DFT results

- Cs2PdPt2O4 (C2/m), (001) slab: r²SCAN+rVV10 surface energy γ 0.21 J/m^2
- H2N-Si-Si-Br surface dimer (ε = +1.5%): VASP (PBE, initial state) N 1s BE shift -0.39 eV
- CaPt3B (Pm-3m): r²SCAN+rVV10 calculated bandgap 0.00 eV
- Cs2CuHS2 (C2/m): r²SCAN+rVV10 V/N 31.1 Å³/atom
- NaLiMoO4 (Cmcm): r2SCAN formation enthalpy -2.25 eV/atom
- Rh3Te (I4/mmm): PBEsol V/N 18.3 Å³/atom
- Si: silicon with 1 P and 2 Sb added, and 4 Si removed, in charge state +2, structure f4f569: our DFT code (PBEsol) E_rel (start = 0) 0.07 eV
- GaSb doped to 10^20.37 cm⁻³ with beryllium, grown at 400 °C in 10^−1 bar of hydrogen with the anion chemical potential a fraction 1 of the way from the anion-poor to the anion-rich limit, and subsequently annealed at 400 °C: VASP (PBEsol) log10 of the p-type carrier density in 1/cm³ 20.37, acceptor transition level relative to the VBM 0.0100 eV, chemical potential excess over saturation 0.0434 eV
- TiRu (B2) for Ru richness = 0.73: PBE surface energies in the Wulff construction area fraction of {100} facets 0.373 %, dominant facet fraction 45.5 %
- La2BiI2 (R-3m): rev-vdW-DF2 volumetric mass density 6.22 g/cm³, E_hull (compound itself excluded from the hull) -8 meV/atom, D(E_F) 0.42 per eV per atom
- beryllium defect in Al24Ga12N36: VASP (PBE+U) defect level position above E_v 0.9634 eV, activation energy for hole capture 0.00964 eV, common logarithm of the hole capture coefficient C_h -4.95 cm³/s, DLTS peak temp. 391 K
- PbUO4 (Pbcm): r2SCAN magnetic moment 0.00 μ_B/atom
- LaCuSi (P63/mmc), (10-12) slab: r2SCAN surface energy γ 1.09 J/m^2
- Ti2MoSn (P4/mmm): r2SCAN magnetic moment 0.00 μ_B/atom
- B1 ThC, (100) slab: r2SCAN E_vac − E_F 2.86 eV
- TiMoN2 (R-3m), (10-14) slab: r²SCAN+rVV10 surface energy γ 1.35 J/m^2
- ScW2 (Fd-3m), (100) surface: r2SCAN surface energy γ 2.68 J/m^2
- SrBe2Si2O7 (Pmn21), (010) slab: r2SCAN surface energy γ 0.91 J/m^2
- CoB (Cmcm): r2SCAN formation enthalpy -0.27 eV/atom
- Sm2O3 (Cmc21): r2SCAN weighted surface energy γ̄ (Wulff shape) 1.24 J/m^2, flatness of the equilibrium crystal habit 1.06, energy of formation of a 5 nm nanocrystal -3.538 eV/atom
- Ag with 0.17% Sn, 25 nm grains and Σ5(310) boundaries: our DFT code (PBE) with saddles E_a of silver at the coverage reached on annealing 0.334 eV, residual solute content in the grains 0.154 at%, energy change upon segregation ΔE_seg -0.175 eV
- Br/OCH3/OH-terminated Si(111) (θ = 1/3 each, ε = −1.5%): our DFT code (LDA) (remark: counted from the hydrogen-terminated face) change in surface stress (Δf) 0.193 N/m
- KRhIn3 (Pm-3m), (110) slab: r2SCAN E_vac − E_F 3.48 eV
- TiRe4OsN2 (P-6m2): r2SCAN V/N 12.1 Å³/atom
- 2H-C (thickness 9 µm, doping 2E15 cm⁻³): PBEsol mixing enthalpy ΔH_mix relative to the binaries 22.8 meV/atom
- NdNi2Sn2 (P4/nmm): r2SCAN (remark: 4f moments left out) magnetic moment 0.00 μ_B/atom
- BaAg2Sn2 (I4/mmm): PBE V/N 27.7 Å³/atom; vs measured: volume = 26.26 Å³/atom (diffraction)
- SiO2: α-quartz with 1 O and 3 H added, and 1 Si removed, structure 31ae23: our DFT code (PBEsol) E_rel (start = 0) -0.31 eV
- AlSb on GaInPAs (ε = +0.9%) with cation-first stacking: PBEsol absolute strain in the barrier layer 5.53 %
- BaRu2AsP (P4/mmm): r2SCAN magnetic moment 0.00 μ_B/atom
- YCoSi (Pnma): r²SCAN+rVV10 formation enthalpy -0.68 eV/atom
- Ba3Nb8O13 (I4/mmm): r²SCAN+rVV10 weighted surface energy γ̄ (Wulff shape) 1.23 J/m^2, fraction of the Wulff shape covered by the predominant {hkl} family 50 %, flatness of the equilibrium crystal habit 2.07, Wulff shape elongation 1, energy of formation of a 5 nm nanocrystal -2.582 eV/atom